DFT results

With LDA+U, we obtain for TiP2O6F2 in P-3 (remark: doubtful) an electron band mass of 1.91 m₀.

With AM05, we obtain for Ca3GeO5 in P-43m (with the lattice vectors of Sr3GeO5) an electron band mass of 0.40 m₀.

Calculations on Ti2NbN3 in Immm (-3% (010) biaxial strain) with DFT (r2SCAN) yield an a of 2.941 angstrom, a lattice parameter b of 4.358 angstrom, a lattice parameter c of 8.876 angstrom, a mass per unit volume of 6.735 g/cm^3, a mean nearest-neighbour (NN) spacing of 2.065 angstrom and a shortest N–neighbor distance in the first coordination shell of 2.044 angstrom.

With GFN1-xTB (tight binding), we obtain for B5AlN4As2 in R3 a compression modulus of 170 GPa.

With SG4, we obtain for SnIn2Se4 in R3m (R3m ordered phase, 30% dissimilar pairs) (remark: doubtful: it includes the strain energy of another functional's geometry) a relative energy vs. the R-3m ordering with 40% heteroatomic pairs of 1.610 meV per atom.

With PET-OMat-S (machine-learned potential), we obtain for TiNi6Pb in P4/mmm a C44 of 80.96 GPa, a Poisson's ratio (Voigt–Reuss–Hill average) of 0.314, a longitudinal sound velocity v_l (polycrystalline) of 5.065 km s⁻¹, a S-wave velocity of the polycrystalline material of 2.638 km s⁻¹ and a Θ_D (elastic) of 376.6 K.

Calculations on BaBiN3 in Pm-3m (with the lattice vectors of BaBiO3) with WC yield a theoretical band gap E_g of 0.00 eV.

With DFT (r2SCAN), we obtain for MgAgP in P4/nmm an atomic volume of 17.7 Å³/atom.

Calculations on cubic BaFeO3 (-2.4% axial strain in the [111] direction) with DFT (r2SCAN) yield a magnetization M of 0.80 μB per atom. In experiments on unstrained BaFeO3 (cubic perovskite, Pm-3m), the saturation moment per atom is 0.7 μB (powder, in a saturating field, magnetisation).

Calculations on MoPt in Pmma (-1% uniaxial strain along [100]) with DFT (PBEsol) yield a theoretical band gap E_g of 0.00 eV.

Calculations on GeAs4STe6 in P-3m1 (+0.5% biaxial strain in the (0001) plane) with rev-vdW-DF2 yield a theoretical smallest valence-to-conduction band gap at the same k-point of 0.325 eV.

Calculations on ReSnTeS2Se in Cm ((010)-plane biaxial strain: +3%, cell clamped out of plane) with DFT (r2SCAN) yield a mean nearest-neighbour (NN) spacing of 2.491 angstrom, a shortest S–neighbor distance in the first coordination shell of 2.333 angstrom and a maximum first-shell S–neighbour separation r_max of 2.583 angstrom.

Calculations on MnTiF6 in Fm-3m (-1.5% (111) biaxial strain) with DFT (r2SCAN) yield a maximum local spin moment of 4.484 μB.

With DFT (PBEsol), we obtain for NiV2S4 in C2/m a mass per unit volume of 4.880 g/cm^3, a mean nearest-neighbour (NN) spacing of 2.296 angstrom, an a of 11.94 angstrom, a lattice parameter b of 3.176 angstrom, a lattice parameter c of 5.757 angstrom and a cell angle beta (conventional cell) of 115.8 deg.

Calculations on Ti4HfSiN2 in P-6m2 with DFT (LDA) yield a density of electronic states g(E) within roughly 0.2 eV on either side of the Fermi level of 0.637 states/eV per atom.

Calculations on HgMg2Zn2STe4 in P1 (with the lattice vectors of HgZn2Cd2STe4) with B1WC yield a theoretical smallest valence-to-conduction band gap at the same k-point of 1.784 eV.

Calculations on Ta7Pt6 in R-3m with DFT (PBEsol) yield a C33 of 479.2 GPa, a C44 of 94.35 GPa, a Poisson's ratio (Voigt–Reuss–Hill average) of 0.288, a longitudinal sound velocity v_l (polycrystalline) of 4.869 km s⁻¹, a S-wave velocity of the polycrystalline material of 2.656 km s⁻¹ and a Θ_D (elastic) of 346.5 K.

With DFT (PBEsol), we obtain for Ba2AuAg3Ge4 in P-4m2 a density of electronic states g(E) within roughly 0.2 eV on either side of the Fermi level of 0.480 states/eV per atom.

With DFT (r2SCAN), we obtain for ZrCo5 in F-43m (-1.2% axial strain in the [111] direction) a magnetization M of 1.27 μB per atom.

With hybrid DFT (HSE06), we obtain for double perovskite Cs2KBiBr6 a theoretical band gap E_g of 4.31 eV.

With PET-OMat-S (machine-learned potential), we obtain for Mn2Mo3Pt2Ni3 in P4/mmm (with the lattice vectors of Mn2Fe3Pt2Ni3) a Voigt–Reuss–Hill shear modulus of 116.3 GPa, a Hill-averaged Young's modulus of 299.3 GPa, a C11 of 367.9 GPa, a C12 of 149.4 GPa, a C13 of 187.5 GPa and a C33 of 325.4 GPa.

With DFT (r2SCAN), we obtain for CoNiV2As4 in P-3m1 (on the lattice of CoNiV2P4) a mean nearest-neighbour (NN) spacing of 2.299 angstrom and a ⟨d_NN⟩ (As site, 6-fold coordination) of 2.335 angstrom.

With CHGNet 0.3.0 (machine-learned potential), we obtain for AlO in Imm2 (with the lattice vectors of GaO) a compression modulus of 82 GPa.

Calculations on CoAg2Ni6Cu6 in Fmm2 (at p = 2 GPa) with DFT (PBEsol) yield a maximum first-shell Ag–neighbour separation r_max of 2.691 angstrom and a dilatation ΔV/V of -1.081 %.